Computed values

PBEsol gives a slab model of the (110) surface of PtCdPb (thickness ≈ 9 Å) a DOS within ~0.2 eV of EF of 0.466 states/eV per atom. PBE gives the (11-20) surface of rhombohedral ZnSiN2 in R3m, rhombohedral (6.2 Å thick layer) an E_vac − E_CBM of 4.24 eV. PBEsol predicts that a two-dimensional crystal of B3P2N has an avg. NN distance rNN of 1.592 Å, a vertical distance between the top and bottom atoms of 0.000 Å, a unit-cell parameter a of 5.154 Å, a mean nearest-neighbour (NN) distance of nitrogen for a coordination number of 3 of 1.456 Å and a mean nearest-neighbour (NN) distance of phosphorus for a coordination number of 3 of 1.863 Å. r2SCAN predicts that a neutral missing Nb atom (v_Nb) in hexagonal TaNb2N3 in P-6m2, hexagonal (+1.5% biaxial (0001) strain, 24-atom supercell, elemental reference states) (remark: doubtful: it includes the strain energy of another functional's geometry) has a defect formation energy of 3.88 eV. PBE gives the (110) surface of Ag (11.7 Å thick layer) a surface energy per unit area of 0.88 J m-2. Experiment gives Ag (Fm-3m) a mean surface energy of 1.14 J/m². PBEsol predicts that Cs2AgInCl6 double perovskite in Fm-3m, cubic has a unit-cell parameter a of 10.38 Å, a ρ_calc of 4.164 g/cm³, an avg. NN distance rNN of 2.772 Å and a mean nearest-neighbour (NN) distance of cesium for a coordination number of 12 of 3.671 Å. Experimentally, Cs2AgInCl6 (Fm-3m) has a = 10.481 Å (cubic double perovskite (elpasolite), powder XRD). PBEsol predicts that the (110) surface of YScInN3 in I4mm (7.0 Å film) has an avg. NN distance rNN of 2.234 Å, a vertical distance between the film's topmost and bottommost nuclei of 4.786 Å and a smallest interatomic separation of 2.145 Å. r2SCAN+rVV10 gives a two-dimensional crystal of orthorhombic HfNBr in Pmmn, orthorhombic (1 layer thick) a computed electronic band gap of 2.53 eV. PET-OMat-S (machine-learned potential) gives the (100) surface of LaCo2Ge2 in I4/mmm (6.0 Å film) a surface energy per unit area of 1.39 J m-2. LDA predicts that a two-dimensional crystal of trigonal B2S2Te in P-3m1, trigonal (2L) (remark: doubtful: differences from other cells or methods may come from unequal k-meshes, smearings or other settings) has a DOS within ~0.2 eV of EF of 0.300 states/eV per atom. HSE06 predicts that triclinic Gd4LuSc3O12 in P-1, triclinic has a largest local spin magnetic moment μ_spin of 6.867 μB. PBE predicts that orthorhombic TiV2MoSi8 in Pmm2, orthorhombic has a formation enthalpy of -0.31 eV/atom. PW91 gives orthorhombic Zr4CN in Cmmm, orthorhombic (remark: doubtful: it includes the strain energy of another functional's geometry) a formation enthalpy of -0.97 eV/atom. PET-OMat-S (machine-learned potential) gives a neutral missing Si atom (v_Si) (site 5 of 6) in monoclinic Ge3Si6C in Cm, monoclinic (supercell size: 30 atoms, reference: pure elements) a defect formation energy of 2.37 eV. optB86b-vdW gives the (001) surface of orthorhombic SrCuO2 in Cmcm, orthorhombic (4.0 Å thick layer) an ionisation energy of 4.42 eV. PBE gives an Al-on-Zn substitution (Al_Zn) (next to 4 S) in trigonal ordered Cd0.25Zn0.75S0.5Se0.5 in P3m1, trigonal (with 16.7% aluminum) a unit-cell parameter a of 4.065 Å, a length of lattice vector c of 13.22 Å, an average distance from the dopant site to its 4 nearest neighbors of 2.393 Å and a per-atom volume change ΔV/V0 of 1.558 %. PBEsol predicts that CdI2-type FeBr2 in P-3m1, trigonal has a total magnetic moment per atom of 1.33 μB per atom. In the lab, it shows a saturation moment per atom of 1.416 μB (in a saturating field, 4.2 K, magnetization above the metamagnetic transition at 3.15 T). r2SCAN gives the (11-20) surface of rhombohedral ordered CdS0.8Se0.2 in R3m, rhombohedral (8.3 Å thick layer) an ionisation energy of 6.20 eV. PBEsol gives the (11-20) surface of rhombohedral ordered Ga0.2Al0.8Sb in R3m, rhombohedral (8.7 Å thick layer) a surface energy per unit area of 0.60 J m-2. rev-vdW-DF2 gives a neutral H interstitial defect (H_i) in 2H graphite (C) (supercell size: 36 atoms, reference: pure elements) a defect formation energy of 1.56 eV. PBE predicts that the (010) surface of HfZrSi2 in Pmc21 (15.7 Å film) (remark: doubtful: it includes the strain energy of another functional's geometry) has a surface energy per unit area of 2.27 J m-2. r2SCAN predicts that the (11-20) surface of LiSn2As2 in R-3m (4.0 Å film) has a DOS within ~0.2 eV of EF of 0.246 states/eV per atom. PBEsol predicts that the (010) surface of monoclinic Ce2Cu3Zn in Cm, monoclinic (4.4 Å thick layer) has a DOS within ~0.2 eV of EF of 2.436 states/eV per atom. PBEsol gives the (110) surface of tetragonal ordered Sc0.5Al0.5N in P4/mmm, tetragonal (10.7 Å thick layer) a surface energy per unit area of 1.15 J m-2.